DFT results

Task: estimate the PBE+D3(BJ) result for Bi$_2$Sb$_2$P$_3$I$_3$ [Cm].
Answer: lattice constant a 21.79 Å, lattice constant b 3.889 Å, lattice constant c 7.217 Å, density 6.205 g/cm³, mean distance to the nearest neighbour 2.718 Å and β of the conventional cell 96.62 °

Task: estimate the optB88-vdW result for Nb$_2$Zr$_2$Si$_3$Ge [Pm] (remark: doubtful: it includes the strain energy of another functional's geometry).
Answer: formation energy -0.33 eV per atom

Task: estimate the SevenNet-l3i5 (machine-learned potential) result for Al$_2$ScInO$_6$ [Imm2].
Answer: volume 10.0 Å³ per atom

As measured, unstrained Sb2Se3 (orthorhombic, Pnma) has a band gap of 1.2 eV.
Q: What does HSE06@PBE give for Sb$_2$Se$_3$ [Pnma] (-0.75% strain applied along the [010] axis) (remark: doubtful: the k-points may have missed a band edge, or a crossing of bands)?
A: The calculated band gap is 1.21 eV.

Task: estimate the LDA result for TiS$_2$ [P-3m1] ((0001)-plane biaxial strain: +1%).
Answer: mean Fermi velocity 3.327 10⁵ m/s, energy relative to the unstrained cell 1.961 meV/atom and mean in-plane stress, positive in tension 1.780 GPa

Q: What does PBE give for InSc$_3$N$_4$ [C2/m] ((100)-plane biaxial strain: -0.8%)?
A: The longest distance from In to its first shell of neighbours is 2.335 Å and the strain normal to the (100) plane is 0.373 %.

Task: estimate the PBEsol result for Au$_4$LaRbO$_8$ [I-4] ((001)-plane biaxial strain: -3.6%).
Answer: volume 13.7 Å³ per atom

Q: What does PBE+SOC give for cubic SnBaO$_3$ (-1.5% strain along [001], no Poisson relaxation)?
A: The energy relative to the unstrained cell is 2.971 meV/atom and the uniaxial stress, positive in tension is -4.139 GPa.

Task: estimate the r2SCAN+rVV10 result for Sn4S2SeTe [Pm] (on the lattice of Ge4S2SeTe).
Answer: density of states within about 0.2 eV of the Fermi level 0.078 states/eV per atom

Experiment gives ScSb (Fm-3m) a volume of 25.05 Å³/atom (diffraction).
Q: What does PBEsol give for rock-salt ScSb [Fm-3m]?
A: The volume is 24.4 Å³ per atom.

Q: What does PBEsol give for HfSiC$_2$ [Cm]?
A: The formation energy is -0.05 eV per atom.

Task: estimate the PBE result for Cs4PbCl6 [R-3c].
Answer: volume 40.1 Å³ per atom

Task: estimate the PBE result for YSc2AlN4 [Cccm].
Answer: volume 11.8 Å³ per atom

In the lab, ZrSi (Pnma) shows a density of 5.69 g/cm³ (B27, calculated from X-ray cell) and a = 6.968, b = 3.778, c = 5.291 Å (diffraction, on the paper's own axes).
Task: estimate the PBE result for alpha-ZrSi [Pnma].
Answer: density 5.577 g/cm³, mean distance to the nearest neighbour 2.610 Å, lattice constant a 7.018 Å, lattice constant b 3.804 Å, lattice constant c 5.322 Å and mean distance from the Zr site to its 7 nearest neighbours 2.793 Å

Q: What does r2SCAN+D3(BJ) give for Ga$_4$In$_4$SSe$_7$ [P3m1]?
A: The volume is 26.6 Å³ per atom.

Q: What does PBEsol give for cubic CsGeCl3 [Pm-3m]?
A: The mean electron effective mass is 0.12 electron masses.